Q: What does DFT (LDA) give for Ba2CoB2O6 [R-3m]?
A: The magnetic moment is 0.27 μB per atom.

Task: estimate the DFT (r2SCAN) result for CdMnSe2 [Cm] (+1.6% biaxial strain in the (001) plane).
Answer: magnetic moment 0.00 μB per atom

Q: What does hybrid DFT (HSE06) give for AlVO3 [C2/m] (120° magnetic spiral)?
A: The magnetic moment is 0.00 μB per atom.

Q: What does DFT-PBEsol give for Dy2S2Te [I4/mmm] (in the unit cell of Ce2S2Te)?
A: The magnetic moment is 1.98 μB per atom.

Task: estimate the HISS result for Au2CoSn [F-43m].
Answer: magnetic moment 0.48 μB per atom

Task: estimate the DFT-PBEsol result for BaMnNiAs2 [I-4m2] (magnetic configuration: parallel).
Answer: magnetic moment 0.57 μB per atom

Task: estimate the optPBE-vdW result for U4Te3O4 [I4/mmm] (+4.5% strain along the [001] axis, no transverse cell relaxation).
Answer: magnetic moment 0.91 μB per atom

Q: What does HSE03 give for Cr2NiAu [P4/mmm]?
A: The magnetic moment is 0.21 μB per atom.

Task: estimate the PBEsol+U result for Ba2UNiO6 [Fm-3m].
Answer: magnetic moment 0.20 μB per atom

Q: What does DFT (r2SCAN) give for Ir2Co [C2/m] (remark: doubtful: two programs disagree under PBEsol)?
A: The magnetic moment is 0.82 μB per atom.

Task: estimate the DD-r2SCANH result for Rb5RhTeO2 [P4/mmm].
Answer: magnetic moment 0.22 μB per atom

Q: What does DFT (r2SCAN) give for MnCo3 [P6_3/mmc] ((0001)-plane biaxial strain: +2%)?
A: The magnetic moment is 2.26 μB per atom.
When unstrained Co0.75Mn0.25 (alloy, Fm-3m) is measured, the saturation moment per atom is 0.5 μB (magnetisation).

Task: estimate the HSE06+D3(BJ) result for Mo3VS8 [P-6m2] (+1.5% (0001) biaxial strain, out-of-plane dimension fixed).
Answer: magnetic moment 0.08 μB per atom

Q: What does PBEsol+SOC give for CrIr2Te4 [C2/m]?
A: The magnetic moment is 0.55 μB per atom.

Task: estimate the HISS result for D019 MoCo3 (uniaxially strained by -1% along [1-100]).
Answer: magnetic moment 1.46 μB per atom

Task: estimate the optPBE-vdW result for NiRuF6 [P312].
Answer: magnetic moment 0.50 μB per atom

Q: What does LAK give for Sc2TiInO6 [R3] (at 6 GPa)?
A: The magnetic moment is 0.10 μB per atom.

Task: estimate the PBEsol+U+SOC result for URu2Si2 [I4/mmm] (remark: not the ground state).
Answer: magnetic moment 0.25 μB per atom

Task: estimate the HSE12s result for α-Fe2O3 [R-3c].
Answer: magnetic moment 2.00 μB per atom
When it is measured, the saturation moment per atom is 0.002 μB (α (hematite), in a saturating field, along perpendicular to [111], weak ferromagnetic moment of canted antiferromagnet).

Q: What does DFT (r2SCAN) give for BaRuO4 [I4_1/a] (remark: not the ground state)?
A: The magnetic moment is 0.33 μB per atom.

Task: estimate the DFT-PBEsol result for K2IrCl2Br4 [I4/mmm] (remark: doubtful: the smearing may have much effect on the result).
Answer: magnetic moment 0.09 μB per atom

Q: What does LAK give for MnN2Se2 [P-3m1]?
A: The magnetic moment is 0.60 μB per atom.

Task: estimate the DFT-PBEsol result for Co5AlSi4 [P4/mmm].
Answer: magnetic moment 0.19 μB per atom

Task: estimate the r2SCAN+rVV10 result for Hf2CrPt [P4/mmm].
Answer: magnetic moment 0.20 μB per atom

Q: What does HSE06+D3(BJ) give for VTiNbS6 [Cm]?
A: The magnetic moment is 0.22 μB per atom.

Q: What does DFT (r2SCAN) give for VCu8 [I4/mmm] (in the unit cell of VRh8)?
A: The magnetic moment is 0.34 μB per atom.

Task: estimate the SOGGA result for FeSnNi6 [P4/mmm].
Answer: magnetic moment 0.63 μB per atom

Q: What does DFT (r2SCAN) give for LaCe2SnO [P4/mmm]?
A: The magnetic moment is 0.51 μB per atom.

Task: estimate the hybrid DFT (HSE06) result for Hf5Mn4Cu [P4/mmm] (-2.4% uniaxial strain along [110]).
Answer: magnetic moment 0.46 μB per atom

Q: What does DFT (r2SCAN) give for UZnGa [P6_3/mmc]?
A: The magnetic moment is 1.01 μB per atom.

Q: What does DFT-PBEsol give for Sr2Ni3O5 [Cmmm]?
A: The magnetic moment is 0.10 μB per atom.

Task: estimate the SOGGA result for Mn3Ge [P6_3/mmc] (at 16 GPa).
Answer: magnetic moment 0.97 μB per atom
In experiments on Mn3Ge (D0_22, I4/mmm) at ambient pressure, the saturation moment per atom is 0.23 μB (298 K, composition Mn3.4Ge).